Simulation summary

1. Cs3RbBr4 in Im-3m: HSE06@PBE calculated electronic band gap 5.46 eV
2. ordered PuSe0.25S0.75 in Pm-3m, no. 221, +2.4% (001) biaxial strain: HSE06 calculated electronic band gap 0.00 eV
3. germanium in R-3m, no. 166: HSE06 calculated electronic band gap 0.00 eV
4. YAg3Al2 in Cmmm, no. 65: rSCAN calculated electronic band gap 0.00 eV
5. Sr2Zn2As3 in C2/m, -3.6% biaxial strain in the (001) plane, other dimensions held: N12 calculated electronic band gap 0.00 eV
6. LaFeGa3 in I4mm, no. 107: PBEsol calculated electronic band gap 0.00 eV
7. C2H8ClNOSn in P-1: GW (G0W0@PBEsol) calculated electronic band gap 5.64 eV
8. Sc2S in P-3m1, no. 164: vdW-DF3-opt1 calculated electronic band gap 0.00 eV
9. ordered Sc0.25Al0.75N in P-43m, no. 215: r2SCAN0 calculated electronic band gap 5.55 eV
10. SrN6 in P21/m, +1.5% uniaxial strain along [100]: vdW-DF3-opt2 calculated electronic band gap 3.88 eV
11. Pd6CuAuIn2 in P-1, no. 2, +1.6% (001) biaxial strain: HSE06 calculated electronic band gap 0.00 eV
12. Cs3MnCl5 in I4/mcm: PBEsol+DMFT calculated electronic band gap 5.43 eV
13. CoPd2IrGe8 in C2, at 6 GPa: PBEsol calculated electronic band gap 0.00 eV
14. Ni3Nb2S8 in P-3m1: HSE06+D3(BJ) (remark: not the ground state) calculated electronic band gap 1.47 eV
15. NbZrInAl in P4mm, no. 99: HSE06 calculated electronic band gap 0.00 eV
16. WNb2Pt in Amm2, on the lattice of WMo2Pt: PBEsol calculated electronic band gap 0.00 eV
17. AuAgIn2 in P3m1, no. 156, 4 GPa: r2SCAN calculated electronic band gap 0.00 eV
18. Ba2TiSnO6 in P4/mmm, no. 123, P4/mmm configuration, 33% heteroatomic pairs: HSE06 calculated electronic band gap 3.34 eV
19. Fe4CoNi3B4 in Amm2, no. 38: r2SCAN calculated electronic band gap 0.00 eV
20. anti-NiAs-type niobium nitride, 1.5 GPa: optB86b-vdW calculated electronic band gap 0.00 eV; vs lab value: NbN (phase not stated) at ambient pressure: band gap = 0 eV (a metal, no gap)
21. ordered Cs0.5Na0.5CdP in P4mm, no. 99: HSE06 calculated electronic band gap 0.84 eV
22. Hf4Mo in R-3m, no. 166: HSEsol calculated electronic band gap 0.00 eV
23. MgCd2O3 in P3m1, no. 156: GW (G0W0@HSE06) calculated electronic band gap 1.36 eV
24. C3IN in P2_1/m, no. 11, 3 GPa: HSE06+D3 calculated electronic band gap 3.65 eV
25. hafnium ditelluride in P6_3/mmc, no. 194: HSE06+D3(BJ) calculated electronic band gap 0.00 eV
26. chrysene (C18H12), 0.5 GPa: HISS calculated electronic band gap 3.35 eV; vs lab value: C18H12 (C2/c) at ambient pressure: optical gap = 3.3 eV (20 K, transmission EELS)
27. Zr2TiS4Se2 in P3m1, no. 156, ε_[11-20] = +3%, uniaxial: LAK calculated electronic band gap 0.29 eV
28. zinc-blende SiGe in F-43m, -1% uniaxial strain along [001]: HSE06 calculated electronic band gap 0.97 eV; vs lab value: Si0.5Ge0.5 (alloy, amorphous): optical gap = 1.45 eV (film, hydrogenated a-Si,Ge:H, about 50 at.% Ge, glow discharge, Tauc plot)
29. InB3NP3 in Pm, no. 6, 3 GPa: r2SCAN calculated electronic band gap 0.00 eV
30. Mg2CdSn3O6 in Cm, +2.25% shear strain between [100] and [010]: HSE06+D3 calculated electronic band gap 2.49 eV
31. Pt2B in Pnnm, no. 58: LDA calculated electronic band gap 0.00 eV
32. Au2Sn3Pb in Pn-3m, no. 224: r2SCAN calculated electronic band gap 0.00 eV